When a neutral Sc-on-Sn antisite in Sc10Sn3Sb3 in P-62m (32-atom cell, from the pure elements) is calculated with HSE06 (remark: doubtful: it includes the strain energy of another functional's geometry), the defect formation energy is 3.26 eV.

Experimentally, undoped HfSiO4 (amorphous) has a band gap of 6.0 eV. When a manganese atom occupying a hafnium lattice site in zircon-type HfSiO4 (1 in 6) is calculated with r²SCAN, the calculated largest energy gap near the Fermi level is 2.236 eV and the calculated highest occupied to lowest unoccupied eigenvalue gap is 0.000 eV.

When a neutral niobium vacancy (site 3 of 3) in Nb3VN4 in P3m1, trigonal (32-atom cell, from the pure elements) is calculated with r²SCAN-L (remark: doubtful: it includes the strain energy of another functional's geometry), the defect formation energy is 2.92 eV.

We ran r²SCAN on TiIrCoSi in F-43m (remark: not the ground state) and found that its unit cell dimension a is 5.933 Å, its density is 10.40 g/cm^3, its average nearest-neighbour interatomic distance is 2.569 Å and its minimum atomic pair distance r_min is 2.569 Å.

We ran r²SCAN on a (010) thin film of Sc3In2Se6 (about 12 Å thick (on the ordered crystal's own axes), with Ga for the outermost In) and found that its N(E) within ~0.2 eV of EF is 0.234 states/eV per atom.

When a two-dimensional crystal of InAlSe3 in R3m, rhombohedral (1 layer) is calculated with LDA+SOC, the electron band mass is 0.17 mₑ.

When the (101) surface of Mg4AlSn in P4/mmm, tetragonal (11.6 Å film) is calculated with vdW-DF-C09 (remark: doubtful: it includes the strain energy of another functional's geometry), the specific surface energy is 0.76 J/m².

We ran PBEsol+SOC on a copper atom occupying a tantalum lattice site in 2H-TaSe2 in P6_3/mmc, hexagonal (1 in 8) and found that its N(E) within ~0.4 eV of EF is 0.519 states/eV per atom.

We ran MACE-MPA-0 (machine-learned potential) on a neutral Cu vacancy in Co2NiCu in P3m1 (36-atom cell, from the pure elements) and found that its defect formation energy is 1.23 eV.

When the (100) surface of Sr2ZnWO6 in I4/m (5.5 Å film) is calculated with HSE12s, the calculated minimum direct band gap is 4.818 eV.

When Ru5Pt3Al8 in Pm-3m is calculated with PET-OMat-S (machine-learned potential), the atomic volume is 13.7 A^3/atom.

As measured, FePO4 (Pnma) has an ordered moment of 4.15 μB (for Fe, at 2 K, by neutron diffraction, on a powder). When FePO4 in C222_1, orthorhombic is calculated with r²SCAN (remark: not the ground state), the largest atomic spin magnetic moment is 3.930 μB.

When the (001) surface of CoGa2 in Cmcm, orthorhombic (12.1 Å film) is calculated with r²SCAN, the specific surface energy is 1.50 J/m².

When the (010) surface of Ca3In3Sn2 in Cmcm, orthorhombic (11.6 Å film) is calculated with r²SCAN, the average nearest-neighbour interatomic distance is 3.067 Å, the geometric slab thickness excluding atomic radii is 9.351 Å and the minimum atomic pair distance r_min is 2.931 Å.

We ran PBEsol on a palladium atom occupying a rhodium lattice site in Y3IrRhPtZn3 in P3, trigonal (1 in 6) and found that its N(E) within ~0.4 eV of EF is 0.554 states/eV per atom.

We ran PET-MAD-S 1.6+D3(BJ) (machine-learned potential) on HfSnS4 in Imma, orthorhombic and found that its G_VRH is 28.81 GPa, its polycrystalline Young's modulus (Hill) is 71.47 GPa, its maximum zone-centre vibrational frequency of the computational cell is 338.1 cm⁻¹, its isotropic Poisson ratio (VRH) is 0.240, its isotropic aggregate VP is 4.048 km/s and its shear sound speed (polycrystalline) is 2.366 km/s.